Computed values

According to PBE, RuP<sub>2</sub> (ruthenium diphosphide) in Cmc2<sub>1</sub>, orthorhombic has a formation energy per atom of -0.30 eV atom⁻¹. At the r2SCAN level, Mg3O(CN2)2 in R3m shows a formation energy per atom of -1.09 eV atom⁻¹. At the PBE0 level, BeAl2O4 in P63mc shows a formation energy per atom of -3.07 eV atom⁻¹. In the lab, BeAl2O4 (chrysoberyl, Pnma) shows a formation enthalpy of -3.406 eV/atom. According to PBE, KNdTe<sub>2</sub> in Fd-3m, cubic has a formation energy per atom of -1.40 eV atom⁻¹. At the HSE06 level, CoF<sub>3</sub> (cobaltic fluoride) in C2/c, monoclinic shows a formation energy per atom of -2.25 eV atom⁻¹. In experiments on CoF3 (R-3c), the formation enthalpy is -790 kJ/mol (298 K). According to r²SCAN+rVV10, NaBe<sub>2</sub>NF<sub>2</sub> in P-3m1, trigonal has a formation energy per atom of -2.34 eV atom⁻¹. According to PBE, La<sub>3</sub>Co<sub>11</sub>Si<sub>4</sub> in P-62m, hexagonal has a formation energy per atom of -0.37 eV atom⁻¹. At the r2SCAN level, LaRhN in P4/mmm, tetragonal shows a formation energy per atom of -1.00 eV atom⁻¹. At the PBE level, Ti9Sn2B4S5 in P3m1 (no spin) shows a formation energy per atom of -1.11 eV atom⁻¹. At the PBE level, NbBeBO in Cm shows a formation energy per atom of -1.28 eV atom⁻¹. At the r²SCAN+rVV10 level, Li<sub>10</sub>Co<sub>5</sub>I<sub>24</sub> in P-1, triclinic shows a formation energy per atom of -0.73 eV atom⁻¹. At the r2SCAN level, SrRuRhSi2 in I-4m2 shows a formation energy per atom of -0.88 eV atom⁻¹. At the r²SCAN+U level, Fe<sub>2</sub>(AsO<sub>4</sub>)(PO<sub>4</sub>) in P1, triclinic shows a formation energy per atom of -1.83 eV atom⁻¹. According to r2SCAN, K<sub>4</sub>Sc<sub>5</sub>S<sub>10</sub> in C2/m, monoclinic has a formation energy per atom of -1.96 eV atom⁻¹. According to r2SCAN, Na2MnBr2Cl2 in Cmmm has a formation energy per atom of -1.73 eV atom⁻¹. According to PBE, C15 ZrFe<sub>2</sub> in Fd-3m, cubic has a formation energy per atom of -0.30 eV atom⁻¹. Experiment gives ZrFe2 (Fd-3m) a formation enthalpy of -75 kJ/mol. At the PBE level, Na<sub>3</sub>Fe<sub>2</sub>O<sub>3</sub>(PO<sub>4</sub>) in P1, triclinic shows a formation energy per atom of -1.82 eV atom⁻¹. According to r²SCAN+rVV10, Li<sub>2</sub>LuScTe<sub>4</sub> in P-3m1, trigonal has a formation energy per atom of -1.42 eV atom⁻¹. At the r2SCAN level, GdAuAl in P-62m, hexagonal shows a formation energy per atom of -0.82 eV atom⁻¹. According to r2SCAN, Fe<sub>2</sub>HfN<sub>3</sub> in R3m, rhombohedral has a formation energy per atom of -0.75 eV atom⁻¹. At the r2SCAN level, PtSiS in P2<sub>1</sub>3, cubic shows a formation energy per atom of -0.79 eV atom⁻¹. According to r²SCAN+rVV10, Ag<sub>2</sub>BeI<sub>4</sub> in I-42m, tetragonal has a formation energy per atom of -0.42 eV atom⁻¹. At the r2SCAN level, SrMgTiO<sub>4</sub> in P2/c, monoclinic shows a formation energy per atom of -3.19 eV atom⁻¹. According to r2SCAN, Na<sub>2</sub>AsF<sub>5</sub> in P-1, triclinic has a formation energy per atom of -2.59 eV atom⁻¹. According to r2SCAN, GaP (gallium monophosphide) has a formation energy per atom of -0.53 eV atom⁻¹. When it is measured, the formation enthalpy is -103 kJ/mol, or -0.535 eV per atom (from red phosphorus, at 298 K, by solution calorimetry in liquid tin). According to r²SCAN+rVV10, beta-osmium tetraphosphide has a formation energy per atom of -0.47 eV atom⁻¹. According to r²SCAN+rVV10, KVWBr<sub>6</sub> in P312, trigonal has a formation energy per atom of -1.04 eV atom⁻¹. According to r2SCAN, GdIrSnH<sub>2</sub> in P6<sub>3</sub>/mmc, hexagonal has a formation energy per atom of -0.63 eV atom⁻¹. According to r2SCAN, Ba<sub>2</sub>AuScO<sub>4</sub> in P4/mmm, tetragonal has a formation energy per atom of -2.77 eV atom⁻¹. According to optB86b-vdW, Cs2TeI6 in Fm-3m has a formation energy per atom of -0.86 eV atom⁻¹. At the r2SCAN level, La<sub>4</sub>AsTe<sub>3</sub> in P6<sub>3</sub>/mmc, hexagonal shows a formation energy per atom of -1.85 eV atom⁻¹. According to r2SCAN, FeIrP in Pnma has a formation energy per atom of -0.37 eV atom⁻¹.